cubic MgNbOsAl in F-43m, no. 216 by DFT-r2SCAN (remark: doubtful) -> harmonic average of the effective mass of holes over crystal directions 0.489 mₑ
tetragonal ZrIr2Pt in P4/mmm, no. 123 by DFT-PBEsol -> electronic density of states near the Fermi level (within about 0.2 eV) 0.472 states/eV per atom, mean carrier speed at the Fermi energy 5.821 10⁵ m/s, shear modulus (VRH average) 166.7 GPa, Young's modulus (Voigt–Reuss–Hill average) 418.6 GPa, elastic stiffness c11 460.4 GPa, elastic stiffness c12 186.1 GPa
tetragonal Sc2OsNi in P4/mmm, no. 123 by DFT (LDA) -> volume 15.3 A^3/atom
orthorhombic Ti3V3MoCo in Fmm2, no. 42 by MACE-MPA-0 (machine-learned potential) -> formation enthalpy -0.05 eV atom⁻¹
Ti5Pt4Au in P4/mmm by r²SCAN+rVV10 -> electronic density of states near the Fermi level (within about 0.2 eV) 1.067 states/eV per atom
CmPt2 in Fd-3m by DFT (LDA) -> volume 18.1 A^3/atom
orthorhombic C2H6O2S in Cmcm, no. 63 by HSE06+D3 -> calculated minimum vertical band gap 8.067 eV, harmonic average of the effective mass of holes over crystal directions 2.091 mₑ
RhNi7 in Fm-3m by PET-OMat-S (machine-learned potential) -> shear modulus (VRH average) 95.09 GPa, Young's modulus (Voigt–Reuss–Hill average) 246.3 GPa, elastic stiffness c11 279.4 GPa, elastic stiffness c12 160.8 GPa, elastic stiffness c44 130.5 GPa, Poisson's ratio (Voigt–Reuss–Hill average) 0.295
tetragonal LaCoSi in P4/nmm, no. 129 by WC -> electronic density of states near the Fermi level (within about 0.2 eV) 0.503 states/eV per atom, spin polarization P close to the Fermi level 37.90 %, max. atomic spin moment m_s 0.376 μ_B
tetragonal Rb2ScAlF4Cl4 in I4/mmm, no. 139 by DFT-PBEsol -> volume 20.8 A^3/atom
cubic Mn4N in Pm-3m, no. 221 by DFT-PBEsol (remark: doubtful) -> volume 10.0 A^3/atom; vs experiment: volume 11.57 Å³/atom (diffraction)
tetragonal WO3 in P-421m, no. 113, -2.4% uniaxial strain along [001], other dimensions held by SOGGA11 (remark: doubtful) -> average electron effective mass 0.30 mₑ; vs experiment: unstrained WO3 (P21/c): electron mass 0.9 m_e (298 K, approximate value)